First-principles data

SiTe2 (space group Ibam) was studied in PBE+D3(BJ), where its volume per atom equals 32 Å^3/atom.
D022 titanium trialuminide (at 3 GPa) was studied in DFT (LDA), where its volume per atom equals 15 Å^3/atom.
Within DFT-PBEsol, TiNbCo6 (space group P4/mmm) (-0.75% biaxial strain in the (001) plane) is found to have a volume per atom of 11 Å^3/atom.
Within DFT (r2SCAN), Y3Sc4N7 (space group Cm) is found to have a volume per atom of 13 Å^3/atom.
TaVSe5 (space group Pm) (at 3 GPa) was studied in DFT-PBEsol, where its volume per atom equals 24 Å^3/atom.
MnP-type NiSi (space group Pnma) was studied in PW91, where its volume per atom equals 12 Å^3/atom. When it is measured, the volume is 12.10 Å³/atom (diffraction).
trigonal tellurium (-0.5% biaxial strain in the (10-10) plane) was studied in DFT (LDA), where its volume per atom equals 32 Å^3/atom. As measured, unstrained Te (P3121) has a volume of 34.00 Å³/atom (diffraction).
Within DFT-PBE, Ga4P3N (space group P-43m) is found to have a volume per atom of 18 Å^3/atom.
CuPt-ordered Ga0.5Al0.5As (space group R3m) (-1.5% uniaxial strain along [0001]) was studied in SevenNet-l3i5 (machine-learned potential), where its volume per atom equals 24 Å^3/atom.
HgZnSTe (space group P3m1) was studied in DFT (r2SCAN), where its volume per atom equals 27 Å^3/atom.
ordered Mg0.4Zn0.6O (space group Cm) was studied in rigid-ion Morse (force field), where its volume per atom equals 12 Å^3/atom.
La2PbSnO6 (space group R-3) was studied in DFT-PBE, where its volume per atom equals 17 Å^3/atom.
Sr6SnGeO2 (space group Pmma) (Pmma order with 67% unlike pairs) was studied in SevenNet-l3i5 (machine-learned potential), where its volume per atom equals 27 Å^3/atom.
LiAgFeTe2 (space group C2/m) (at 3 GPa) was studied in MACE-MPA-0 (machine-learned potential) (remark: not the ground state), where its volume per atom equals 24 Å^3/atom.
Within DFT-PBEsol, In5AlN6 (space group P-4m2) is found to have a volume per atom of 15 Å^3/atom.
Within PET-OMAD-S (machine-learned potential), half-Heusler MgAuSn is found to have a volume per atom of 22 Å^3/atom. In the lab, it shows a volume of 21.95 Å³/atom (diffraction).